First-principles data

## monoclinic Lu2Si2O7 (space group #12), temperature: 300
Boltzmann equation in PET-MAD, on a structure that the potential relaxed and DFT didn't results
share of the lattice thermal conductivity that is tunnelling between modes at 300 K by the Boltzmann equation in a learned potential: 2.86 %
share of the heat-carrying phonons' scattering that is by four-phonon collisions at 300 K by the Boltzmann equation in a learned potential: 12.3 %
free path beyond which half of the heat is carried at 300 K by the Boltzmann equation in a learned potential: 55.9 nm
lattice thermal conductivity along a at 300 K by the Boltzmann equation in a learned potential: 8.36 W/(m K)
lattice thermal conductivity along b at 300 K by the Boltzmann equation in a learned potential: 5.86 W/(m K)
lattice thermal conductivity along c at 300 K by the Boltzmann equation in a learned potential: 7.75 W/(m K)
observed: thermal conductivity = 4.4 W/(m K) (295 K)

## monoclinic La2(SO4)(SeO3)2 (space group #15), temperature: 300
Boltzmann equation in PET-MAD, on a structure that the potential relaxed and DFT didn't results
share of the lattice thermal conductivity that is tunnelling between modes at 300 K by the Boltzmann equation in a learned potential: 42.52 %
share of the heat-carrying phonons' scattering that is by four-phonon collisions at 300 K by the Boltzmann equation in a learned potential: 27.1 %
free path beyond which half of the heat is carried at 300 K by the Boltzmann equation in a learned potential: 4.8 nm
lattice thermal conductivity along a at 300 K by the Boltzmann equation in a learned potential: 0.93 W/(m K)
lattice thermal conductivity along b at 300 K by the Boltzmann equation in a learned potential: 1.01 W/(m K)
lattice thermal conductivity along c at 300 K by the Boltzmann equation in a learned potential: 0.84 W/(m K)

## monoclinic TlBaLaSc2S6 (space group #9), temperature: 300
Boltzmann equation in PET-MAD, on a structure that the potential relaxed and DFT didn't results
share of the lattice thermal conductivity that is tunnelling between modes at 300 K by the Boltzmann equation in a learned potential: 53.31 %
share of the heat-carrying phonons' scattering that is by four-phonon collisions at 300 K by the Boltzmann equation in a learned potential: 12.6 %
free path beyond which half of the heat is carried at 300 K by the Boltzmann equation in a learned potential: 4.7 nm
lattice thermal conductivity along a at 300 K by the Boltzmann equation in a learned potential: 0.69 W/(m K)
lattice thermal conductivity along b at 300 K by the Boltzmann equation in a learned potential: 0.40 W/(m K)
lattice thermal conductivity along c at 300 K by the Boltzmann equation in a learned potential: 0.67 W/(m K)

## rhombohedral ZnGa3GeP5 (space group #160), temperature: 300
Boltzmann equation in PET-MAD, on a structure that the potential relaxed and DFT didn't results
share of the lattice thermal conductivity that is tunnelling between modes at 300 K by the Boltzmann equation in a learned potential: 0.66 %
share of the heat-carrying phonons' scattering that is by four-phonon collisions at 300 K by the Boltzmann equation in a learned potential: 11.5 %
free path beyond which half of the heat is carried at 300 K by the Boltzmann equation in a learned potential: 285.4 nm
lattice thermal conductivity along a at 300 K by the Boltzmann equation in a learned potential: 33.87 W/(m K)
lattice thermal conductivity along b at 300 K by the Boltzmann equation in a learned potential: 33.87 W/(m K)
lattice thermal conductivity along c at 300 K by the Boltzmann equation in a learned potential: 24.29 W/(m K)

## rhombohedral BaPb7Sn7TeO24 (space group #146), temperature: 300
Boltzmann equation in PET-MAD, on a structure that the potential relaxed and DFT didn't results
share of the lattice thermal conductivity that is tunnelling between modes at 300 K by the Boltzmann equation in a learned potential: 23.60 %
share of the heat-carrying phonons' scattering that is by four-phonon collisions at 300 K by the Boltzmann equation in a learned potential: 5.8 %
free path beyond which half of the heat is carried at 300 K by the Boltzmann equation in a learned potential: 28.7 nm
lattice thermal conductivity along a at 300 K by the Boltzmann equation in a learned potential: 2.24 W/(m K)
lattice thermal conductivity along b at 300 K by the Boltzmann equation in a learned potential: 2.24 W/(m K)
lattice thermal conductivity along c at 300 K by the Boltzmann equation in a learned potential: 0.64 W/(m K)

## rhombohedral CsTaO3 (space group #148), temperature: 300
Boltzmann equation in PET-MAD, on a structure that the potential relaxed and DFT didn't results
share of the lattice thermal conductivity that is tunnelling between modes at 300 K by the Boltzmann equation in a learned potential: 10.15 %
share of the heat-carrying phonons' scattering that is by four-phonon collisions at 300 K by the Boltzmann equation in a learned potential: 10.8 %
free path beyond which half of the heat is carried at 300 K by the Boltzmann equation in a learned potential: 7.0 nm
lattice thermal conductivity along a at 300 K by the Boltzmann equation in a learned potential: 3.17 W/(m K)
lattice thermal conductivity along b at 300 K by the Boltzmann equation in a learned potential: 3.17 W/(m K)
lattice thermal conductivity along c at 300 K by the Boltzmann equation in a learned potential: 1.02 W/(m K)

## tetragonal BeSnN2 (space group #122), temperature: 300
Boltzmann equation in PET-MAD, on a structure that the potential relaxed and DFT didn't results
share of the lattice thermal conductivity that is tunnelling between modes at 300 K by the Boltzmann equation in a learned potential: 0.95 %
share of the heat-carrying phonons' scattering that is by four-phonon collisions at 300 K by the Boltzmann equation in a learned potential: 2.7 %
free path beyond which half of the heat is carried at 300 K by the Boltzmann equation in a learned potential: 125.3 nm
lattice thermal conductivity along a at 300 K by the Boltzmann equation in a learned potential: 25.32 W/(m K)
lattice thermal conductivity along b at 300 K by the Boltzmann equation in a learned potential: 25.32 W/(m K)
lattice thermal conductivity along c at 300 K by the Boltzmann equation in a learned potential: 22.59 W/(m K)

## tetragonal ordered Mg0.2Zn0.8S (space group #119), temperature: 300, grain: 20
Boltzmann equation in PET-MAD, on a structure that the potential relaxed and DFT didn't results
share of the lattice thermal conductivity that is tunnelling between modes at 300 K by the Boltzmann equation in a learned potential: 1.11 %
share of the heat-carrying phonons' scattering that is by four-phonon collisions at 300 K by the Boltzmann equation in a learned potential: 12.1 %
free path beyond which half of the heat is carried at 300 K by the Boltzmann equation in a learned potential: 183.4 nm
lattice thermal conductivity along a at 300 K by the Boltzmann equation in a learned potential: 20.71 W/(m K)
lattice thermal conductivity along b at 300 K by the Boltzmann equation in a learned potential: 20.71 W/(m K)
lattice thermal conductivity along c at 300 K by the Boltzmann equation in a learned potential: 14.87 W/(m K)